We ran GGA-PBEsol on Nb2RuMo (space group Pmmm) and found that its bulk modulus is 244 GPa.

We ran r²SCAN on BeAg2SiS4 (space group I-4) and found that its mean electronic relative permittivity is 5.856, its long-wavelength refractive index (mean over directions) is 2.420 and its birefringence (extraordinary less ordinary index) is -0.101.

We ran HSE on SrMgCuSi2 (space group I-4m2) and found that its calculated band gap is 0.00 eV.

We ran GGA-PBEsol on ordered Mg0.25Cd0.75S (space group P-43m) and found that its lowest optical phonon at the zone centre (negative if imaginary) is 52.88 cm⁻¹.

When ScPt2Cd (space group Fmmm) is calculated with rSCAN, the density of states within about 0.4 eV of the Fermi level is 0.344 states/eV per atom.

We ran SevenNet-l3i5 (machine-learned potential) on BaLaNi2Sb2 (space group P-3m1) and found that its lowest optical phonon at the zone centre (negative if imaginary) is 60.87 cm⁻¹.

We ran PET-OMAD-S (machine-learned potential) on WZr3C4 (space group Amm2) and found that its energy of formation is -0.11 eV per atom.

We ran LDA on YBiV2O8 (space group I-4m2) and found that its energy of formation is -2.71 eV per atom.

We ran LDA on NiAs-type PdTe (+2.4% strain applied along the [1-100] axis) and found that its volume is 20.5 Å³ per atom. Experiment gives unstrained PdTe (P63/mmc) a volume of 21.17 Å³/atom (diffraction).

We ran BEEF-vdW on AgInS2 (space group P-4m2) and found that its volume is 25.8 Å³ per atom. As measured, AgInS2 (R-3m) has a volume of 19.76 Å³/atom (diffraction).

When HfNb4Mo (space group Amm2) is calculated with HSE, the volume is 18.1 Å³ per atom.

We ran HSE on Al2CO (space group I-42d) and found that its mean electron mass is 0.36 electron masses.

When Rb2Cu2HfS4 (space group C222) is calculated with GGA-PBEsol, the shear modulus (Hill average) is 20.76 GPa, the Young's modulus (Hill average) is 51.96 GPa, the Poisson's ratio (Hill average) is 0.252, the longitudinal speed of sound in a polycrystal is 3.615 km/s and the transverse speed of sound in a polycrystal is 2.083 km/s.

When GePb2Si2C4Sn (space group P1) is calculated with r²SCAN, the lowest optical phonon at the zone centre (negative if imaginary) is 88.95 cm⁻¹.

We ran MACE-MPA-0 (machine-learned potential) on AlInGa2Sb3As (space group Cm) and found that its lowest optical phonon at the zone centre (negative if imaginary) is 55.25 cm⁻¹.

When ordered Zr0.5Ti0.5Fe (space group P4/mmm) is calculated with GGA-PBEsol, the lowest optical phonon at the zone centre (negative if imaginary) is 118.3 cm⁻¹.